When Ba2TiSnO6 (barium titanium tin oxide) (P4/mmm) (under biaxial strain of -1.5% in the (110) plane) is calculated with PET-MAD-S 1.6+D3(BJ) (machine-learned potential), the E_strained − E_unstrained is 6.961 meV per atom and the average of the two in-plane principal stresses (tension taken as positive) is -5.726 GPa.
When AgBiS2 (silver bismuth sulfide) (R-3m) is calculated with GGA-PBEsol, the ρ is 5.655 g/cm^3, the mean NN distance is 2.432 angstrom, the cell parameter a is 4.131 angstrom, the unit-cell parameter c is 22.71 angstrom and the d_avg (S site to first-shell neighbours) is 2.308 angstrom. Experimentally, AgBiS2 (matildite, P-3m1) has a density of 6.9 g/cm³ (specific gravity of mineral).
We ran PBE+D3 on MgCl2 (magnesium chloride) (P4_2/mnm) and found that its m_e* is 0.36 m0.
We ran GGA-PBEsol on V2CO (R-3m) and found that its cell parameter a is 2.925 angstrom, its unit-cell parameter c is 14.59 angstrom, its ρ is 5.985 g/cm^3, its mean NN distance is 2.033 angstrom, its minimum distance from O to its nearest neighbors is 2.193 angstrom and its maximum distance from O to its first-shell neighbors is 2.193 angstrom.
When cubic CsCdCl3 (under biaxial strain of -3% in the (001) plane) is calculated with BLYP, the mean atomic volume is 31 Å^3/atom. As measured, unstrained CsCdCl3 (Pm-3m) has a volume of 28.12 Å³/atom (diffraction).
When Ni3Al4 (C2/m) is calculated with PBE+rVV10L, the total DOS at the Fermi energy is 0.523 states/eV per atom.
When TiAl intermetallic (P-6m2) is calculated with PET-OMat-S (machine-learned potential), the mean atomic volume is 17 Å^3/atom.
When BiSb3S2Te4 (Cm) (uniaxially strained by +0.8% along [100]) is calculated with PBE+D3(BJ), the mean atomic volume is 29 Å^3/atom.
We ran GGA-PBEsol on NaHg3 intermetallic (Pm-3m) and found that its mean atomic volume is 23 Å^3/atom.
When Co2GaAl (P4/mmm) (+1.6% biaxial strain in the (100) plane) is calculated with PET-MAD-S 1.6 (machine-learned potential), the E_strained − E_unstrained is 5.494 meV per atom and the average of the two in-plane principal stresses (tension taken as positive) is 4.867 GPa.
We ran DFT-LDA on Ga2AlAs2Sb (Imm2) (-2.25% strain along [100], no Poisson relaxation) and found that its E_strained − E_unstrained is 5.277 meV per atom and its σ_uniaxial (tensile > 0) is -3.084 GPa.
We ran HSE on LaYTaNbO8 (P2) and found that its calculated smallest valence-to-conduction band gap at the same k-point is 5.261 eV.
We ran rev-vdW-DF2 on PdTeSe (P3m1) (-1% biaxial strain in the (11-20) plane) and found that its near-Fermi-level density of states (DOS, window half-width ≈ 0.2 eV) is 0.484 states/eV per atom, its E_strained − E_unstrained is 1.354 meV per atom and its average of the two in-plane principal stresses (tension taken as positive) is -0.975 GPa.
When TiBiFe2O6 (titanium bismuth iron oxide) (R3) is calculated with DFT-LDA (remark: not the ground state), the near-Fermi-level density of states (DOS, window half-width ≈ 0.2 eV) is 0.692 states/eV per atom, the spin polarization near the Fermi level is -75.33 % and the maximum site-projected spin moment is 3.744 μ_B.
When Bi4Te2Se (R-3m) is calculated with PET-OMAD-S+D3(BJ) (machine-learned potential), the formation energy from the elements is -0.2 eV/atom.
When 1T-NbSe2 is calculated with MACE-MPA-0 (machine-learned potential) (remark: doubtful: it includes the strain energy of another functional's geometry), the formation energy from the elements is -0.8 eV/atom.